First-principles data

formula	symmetry	system	observed	method	remark	result
RbKBa2P2	P-4m2	2/2 superlattice	-	PET-OMat-S (machine-learned potential)	-	energy of formation -0.64 eV per atom
TiTaCN	C2/m	-	-	DFT-HSE06	-	theoretical band gap 0.00 eV
Ru6Co4CuNi	P3m1	2 + 2 superlattice	-	DFT-PBEsol	-	energy of formation 0.12 eV per atom
Bi4TeSeS	R3m	1 + 1 superlattice	-	rVV10	-	energy of formation -0.27 eV per atom
Nb2Co2SiGe	Pmc21	4 + 4 superlattice	-	DFT-PBEsol	-	energy of formation -0.68 eV per atom
W8CoNi	P4/m	1/1 superlattice	-	EAM (force field)	-	bulk modulus 229 GPa
tetragonal BaTiO3	P4mm	-	volume = 12.81 Å³/atom (298 K, diffraction)	MS2	doubtful	volume 12.7 Å³ per atom
CaUSi4	I-4m2	1/1 superlattice	-	PBEsol+SOC	-	density of states within about 0.4 eV of the Fermi level 1.085 states/eV per atom; largest spin moment on one atom 1.339 μB; largest orbital moment on one atom, in size 1.591 μB
NbMo2Al	P4/mmm	-	-	r²SCAN+SOC	-	density of states within about 0.4 eV of the Fermi level 0.858 states/eV per atom
Pd2AuZn	P4/mmm	-	-	r²SCAN+rVV10	doubtful: it includes the strain energy of another functional's geometry	energy of formation -0.35 eV per atom
Co2AgAl	P4/mmm	-	-	DFT-r2SCAN	doubtful: it relaxed to a cell whose proportions differ from the given one's by over 8%	density of states within about 0.4 eV of the Fermi level 0.579 states/eV per atom; spin polarisation near the Fermi level -46.39 %; largest spin moment on one atom 1.750 μB; orbital moment of the most magnetic element 0.079 μB
NiPdAl	P4/nbm	2 + 2 superlattice	-	DFT-r2SCAN	-	volume 13.5 Å³ per atom
Ta4FeP	P4/mcc	-	-	DFT-HSE06	-	density of states within about 0.4 eV of the Fermi level 0.523 states/eV per atom
Ni2TeSe6	P-31m	-	-	PBEsol+DMFT	-	largest lasting moment of a d shell in the paramagnet 0.162 μB; largest instantaneous moment of a d shell 1.088 μB; mass enhancement of the quasiparticles 1.196
Mg2Y3Al	P-3m1	-	-	DFT-PBEsol	-	theoretical band gap 0.00 eV
SrSiO3	Pm-3m	-	-	DFT-r2SCAN	-	median energy of the optical transitions 12.63 eV
Nb5V5Cr2	Pmmm	1/1 superlattice	-	MACE-MPA-0 (machine-learned potential)	-	shear modulus (Hill average) 41.44 GPa; Young's modulus (Hill average) 115.8 GPa; Poisson's ratio (Hill average) 0.397; longitudinal speed of sound in a polycrystal 5.693 km/s; transverse speed of sound in a polycrystal 2.354 km/s; elastic Debye temperature 319.9 K
Cu4TiGeSe3S3	Cm	1/1 superlattice	-	DFT-PBEsol	-	energy of formation -0.48 eV per atom
AgAuAl2	Pm	3 + 3 superlattice	-	MACE-MPA-0 (machine-learned potential)	-	energy of formation -0.22 eV per atom
Pd3AuIn	C2/c	-	-	MACE-MPA-0 (machine-learned potential)	-	shear modulus (Hill average) 39.38 GPa; Young's modulus (Hill average) 107.5 GPa; highest zone-centre vibration of the computed cell 171.4 cm⁻¹; Poisson's ratio (Hill average) 0.364; longitudinal speed of sound in a polycrystal 3.847 km/s; transverse speed of sound in a polycrystal 1.776 km/s
Nb3Co	Pm-3n	-	-	DFT-r2SCAN	-	energy of formation -0.01 eV per atom
L10 CoPt	-	-	volume = 13.34 Å³/atom (diffraction)	PET-OMat-S (machine-learned potential)	-	volume 13.4 Å³ per atom
Ca2CuZn4Ge3	P-4m2	-	-	PET-OMAD-S (machine-learned potential)	-	bulk modulus 69 GPa
Cu2InAlS2Te2	P1	-	-	PET-MAD-S 1.6 (machine-learned potential)	-	energy of formation -0.58 eV per atom
CoAgCu4	Amm2	1/1 superlattice	-	optB88-vdW	doubtful: it includes the strain energy of another functional's geometry	energy of formation 0.20 eV per atom
Fe3Co3Ni2	P2/m	1/1 superlattice	-	DFT-PBEsol	-	energy of formation 0.02 eV per atom
Yb2PdPtSb2	P-4m2	1/1 superlattice	-	DFT-PBEsol	-	elastic Debye temperature 218.4 K
RhPt2Ga2	Cmmm	-	-	PET-OMat-S (machine-learned potential)	-	bulk modulus 169 GPa
ordered PbSi2.5Ge2.5	P-1	2/2 superlattice	-	PET-OMat-S (machine-learned potential)	-	volume 24.9 Å³ per atom
Ti10VCr	P-62m	1/1 superlattice	-	DFT-r2SCAN	-	net moment 0.26 μB per atom
PdAu4	Immm	-	-	DFT-PBEsol	-	energy of formation -0.06 eV per atom
ScInTe2	P-3m1	1/1 superlattice	-	SCAN	-	volume 31.5 Å³ per atom